Simulation summary

formula; space group; system; theory; remark; result; experiment
monoclinic Zn3CdS2Se2; Cm; Cu on the Zn site (next to 4 Se), +2.4% biaxial strain in the (11-20) plane (indexed on the ordered cell), 1 in 12; PBEsol; -; "a-axis lattice constant 7.026 Å; unit-cell edge length b 3.850 Å; cell length c 13.52 Å; average of the 4 shortest interatomic distances from the doping site 2.400 Å; change in average atomic volume -1.008 %"; -
orthorhombic NbTaP2; Imm2; -; PBE; -; "a-axis lattice constant 3.333 Å; unit-cell edge length b 3.347 Å; cell length c 11.42 Å"; -
monoclinic BaB2S4; Cc; -; PBEsol; -; "a-axis lattice constant 6.654 Å; unit-cell edge length b 15.64 Å; cell length c 6.006 Å"; a = 6.646, b = 15.7, c = 6.031 Å (diffraction structure determination, on the paper's own axes)
tetragonal SnSi4C5; I-4; N on the C site (next to 4 Si), 1/20 substitution; PBEsol; -; "a-axis lattice constant 7.068 Å; cell length c 4.489 Å; average of the 4 shortest interatomic distances from the doping site 1.939 Å; change in average atomic volume -0.513 %"; -
tetragonal RbKH2; P4/mmm; O on the H site, dopant: O, 12.5%; PBEsol; -; "a-axis lattice constant 3.402 Å; cell length c 6.802 Å; average of the 14 shortest interatomic distances from the doping site 3.103 Å; change in average atomic volume -2.757 %"; -
Ti2InN; P63/mmc; -; PBEsol; -; "a-axis lattice constant 3.053 Å; cell length c 13.88 Å"; a = 3.07, c = 13.97 Å (hexagonal)
trigonal GaLaTe3; P3m1; -; PBE+D3(BJ); -; "a-axis lattice constant 4.404 Å; cell length c 10.26 Å; crystallographic density Dx 5.697 g cm⁻³; average nearest-neighbor distance ⟨dNN⟩ 2.840 Å; average distance from Ga to its 4 nearest neighbors 2.725 Å"; GaLaTe3 (hexagonal): density 6.41 g/cm³ (X-ray density)
orthorhombic Ge2SiC; Pmm2; P on the C site, dopant: P, 6.25%; r²SCAN; doubtful: the cells may differ in a second way, such as a distortion that only some of them made, so their differences needn't come from the stated change; "a-axis lattice constant 3.519 Å; unit-cell edge length b 3.609 Å; cell length c 5.122 Å; average of the 4 shortest interatomic distances from the doping site 2.385 Å; change in average atomic volume 2.178 %"; -
rhombohedral SrBaF4; R-3m; -; PBE; -; "a-axis lattice constant 4.297 Å; cell length c 21.03 Å"; -
cubic Ag4OS; P-43m; N on the O site, 1/4 substitution; PBEsol; -; "a-axis lattice constant 4.988 Å; average of the 4 shortest interatomic distances from the doping site 1.994 Å; change in average atomic volume -0.679 %"; -
B20-type MnGe; -; -; PBEsol; -; "a-axis lattice constant 4.683 Å; crystallographic density Dx 8.248 g cm⁻³; average nearest-neighbor distance ⟨dNN⟩ 2.387 Å; minimum distance between any two atoms 2.387 Å"; a = 4.78 Å (cubic B20, 1.8 K, neutron powder diffraction)
hexagonal TiB2; -; Mo on the Ti site, 1/8 substitution; r²SCAN; -; "a-axis lattice constant 3.033 Å; cell length c 3.216 Å; average of the 12 shortest interatomic distances from the doping site 2.388 Å; change in average atomic volume -0.012 %"; -
hexagonal Ag2ScNaAs2; P-62m; Zr on the Sc site, 1/6 substitution; PBE; -; "a-axis lattice constant 6.985 Å; cell length c 8.608 Å; average of the 15 shortest interatomic distances from the doping site 3.223 Å; change in average atomic volume 0.063 %"; -
SrNbRu2Si2; P4mm; -; PBE; -; "a-axis lattice constant 4.092 Å; cell length c 7.197 Å"; -
W2NbTaS8; -; sheet; PBE; -; "a-axis lattice constant 6.549 Å; unit-cell edge length b 11.36 Å; thickness between the outermost atoms 3.136 Å"; -
cubic Al; Fm-3m; -; PBEsol; -; "a-axis lattice constant 4.023 Å; crystallographic density Dx 2.752 g cm⁻³; average nearest-neighbor distance ⟨dNN⟩ 2.845 Å; average distance from Al to its 12 nearest neighbors 2.845 Å"; a = 4.049 Å (298 K), density 2.7 g/cm³ (fcc)
TaSbO5; Pm; W substituting for Sb, 1 in 4; PBE; -; "a-axis lattice constant 3.905 Å; unit-cell edge length b 3.879 Å; cell length c 6.887 Å; average of the 6 shortest interatomic distances from the doping site 1.957 Å; change in average atomic volume 1.036 %"; -
monoclinic Mg3Hg2S2Te3; Cm; -; PBEsol; -; "a-axis lattice constant 7.554 Å; unit-cell edge length b 4.374 Å; cell length c 18.18 Å; crystallographic density Dx 5.142 g cm⁻³; average nearest-neighbor distance ⟨dNN⟩ 2.648 Å; average distance from Mg to its 4 nearest neighbors 2.710 Å"; -
Zn4SSeTe2; Amm2; Cu substituting for Zn (next to 2 Se and 2 Te), 25% Cu; PBE; -; "a-axis lattice constant 4.109 Å; unit-cell edge length b 8.015 Å; cell length c 11.98 Å; average of the 4 shortest interatomic distances from the doping site 2.485 Å; change in average atomic volume -3.614 %"; -
triclinic Si6Ge5Sn; P1; Bi on the Ge site (next to 3 Ge and 1 Si), 1/10 substitution; PBE; -; "a-axis lattice constant 4.055 Å; unit-cell edge length b 7.088 Å; cell length c 10.67 Å; average of the 4 shortest interatomic distances from the doping site 2.727 Å; change in average atomic volume 3.480 %"; -
Co2NiSi6; Immm; -; PBE; -; "a-axis lattice constant 3.794 Å; unit-cell edge length b 5.384 Å; cell length c 11.39 Å"; -
monoclinic GeSiO4; P21; -; PBE; -; "a-axis lattice constant 5.032 Å; unit-cell edge length b 8.511 Å; cell length c 5.141 Å; crystallographic density Dx 2.848 g cm⁻³; average nearest-neighbor distance ⟨dNN⟩ 1.643 Å; angle between the a and c axes of the conventional cell 119.3 degrees"; -
orthorhombic In2CdSe4; Aem2; Sn on the In site (site 1 of 2), dopant: Sn, 12.5%; PBEsol; -; "a-axis lattice constant 8.273 Å; unit-cell edge length b 8.368 Å; cell length c 11.54 Å; average of the 4 shortest interatomic distances from the doping site 2.696 Å; change in average atomic volume 1.153 %"; -
4H-SnS2; -; -; PBE+D3(BJ); -; "a-axis lattice constant 3.664 Å; cell length c 11.61 Å"; a = 3.65, c = 11.8 Å (berndtite-4H)
PdCoSi4; P4/mmm; -; PBE; -; "a-axis lattice constant 3.811 Å; cell length c 5.951 Å"; -
Sn2SeTe; R-3m; Bi substituting for Se, 1 in 7; PBE; -; "a-axis lattice constant 4.417 Å; cell length c 21.81 Å; average of the 6 shortest interatomic distances from the doping site 3.120 Å; change in average atomic volume 1.664 %"; -
rhombohedral Ag2ReCl6; R-3; Cd on the Ag site, dopant: Cd, 12.5%; rev-vdW-DF2; -; "a-axis lattice constant 6.501 Å; cell length c 16.79 Å; average of the 3 shortest interatomic distances from the doping site 2.584 Å; change in average atomic volume 0.047 %"; -
orthorhombic Ag2O; Cmme; N on the O site, 25% N doping, +1.6% biaxial strain in the (110) plane; PBEsol; -; "a-axis lattice constant 6.286 Å; unit-cell edge length b 6.758 Å; cell length c 4.779 Å; average of the 4 shortest interatomic distances from the doping site 1.993 Å; change in average atomic volume -2.254 %"; -
orthorhombic Ga2SrSe4; Cccm; -; r²SCAN; -; "a-axis lattice constant 6.293 Å; unit-cell edge length b 10.99 Å; cell length c 11.04 Å"; -
monoclinic BiSbSe2Br2; P21/m; -; PBE+D3(BJ); -; "a-axis lattice constant 8.217 Å; unit-cell edge length b 4.052 Å; cell length c 10.36 Å"; -
orthorhombic Nb3TaP4; Pmm2; Zr on the Nb site (site 3 of 3), -1.2% (010) epitaxial strain ({100} in tetragonal indexing), dopant fraction 1/12; PBEsol; -; "a-axis lattice constant 3.274 Å; unit-cell edge length b 3.375 Å; cell length c 11.14 Å; average of the 6 shortest interatomic distances from the doping site 2.564 Å; change in average atomic volume 0.604 %"; -
cubic PbTa3; Pm-3n; Nb on the Ta site, dopant: Nb, 8.33%; PBEsol; -; "a-axis lattice constant 5.309 Å; average of the 14 shortest interatomic distances from the doping site 3.088 Å; change in average atomic volume -0.033 %"; -